Computed values

Within PET-OMat-S (machine-learned potential), Mg2Hf2Sc (I4/mmm) is found to have a volume of 22 Å³ per atom.
Within r2SCAN meta-GGA, Y5Mo2Se12 (C2/m) is found to have a volume of 26 Å³ per atom.
Within HSE06 hybrid DFT, Na2ThSb2 (P-3m1) (remark: doubtful) is found to have a hole mass (harmonic mean over directions) of 0.320 m_e.
Ag2GeO3 (Imm2) was studied in r2SCAN meta-GGA, where its formation energy equals -0.9 eV per atom.
Sn2CuTe2F2 (P-4m2) was studied in GGA-PBEsol, where its formation energy equals -0.9 eV per atom.
HfMo2SnS8 (P2/m) (P = 4 GPa) was studied in DFT-LDA, where its density of states within about 0.4 eV of the Fermi level equals 0.324 states/eV per atom.
Al7PAs6 (R3m) (biaxially strained by +2% in the (0001) plane) was studied in GGA-PBEsol, where its calculated smallest direct gap equals 1.534 eV.
RbCuMnTe2 (I-4m2) was studied in HSE06 hybrid DFT, where its largest spin moment on one atom equals 4.433 μB.
Within r2SCAN meta-GGA, Al3Ga3Sb4As2 (P3m1) is found to have a formation energy of -0.3 eV per atom.
Cs2InF5 (P4/mmm) (biaxially strained by +1.5% in the (001) plane) was studied in GAM, where its volume equals 26 Å³ per atom.
Re2SiGe (P21) was studied in r2SCAN meta-GGA, where its density of states within about 0.2 eV of the Fermi level equals 0.658 states/eV per atom, its shear modulus (Hill average) equals 88.78 GPa, its Young's modulus (Hill average) equals 237.7 GPa, its Poisson's ratio (Hill average) equals 0.339, its longitudinal speed of sound in a polycrystal equals 5.116 km/s and its transverse speed of sound in a polycrystal equals 2.528 km/s.
Within r2SCAN+rVV10, CO2 (P42/mnm) (starting from the P42/mnm structure) (remark: doubtful) is found to have a volume of 13 Å³ per atom. Measurements on CO2 (Pa-3) find a volume of 14.82 Å³/atom (150 K, diffraction).
Within GGA-PBEsol, Ti4Ag3 (I4/mmm) is found to have a formation energy of -0.1 eV per atom.
C2H4N2Te2 (P21/c) was studied in r2SCAN meta-GGA, where its electron effective mass equals 1.08 electron masses.
Within HSE06 hybrid DFT, RuWO5 (C2/c) is found to have a largest spin moment on one atom of 0.002 μB.
Within r2SCAN meta-GGA, Mn3Pt7 (C2/m) (collinear AFM, moments changing sign from one (010) plane to the next) is found to have a density of states within about 0.4 eV of the Fermi level of 0.655 states/eV per atom, a largest spin moment on one atom of 4.095 μB and an energy relative to the ferromagnetic start of -64.77 meV per Mn atom.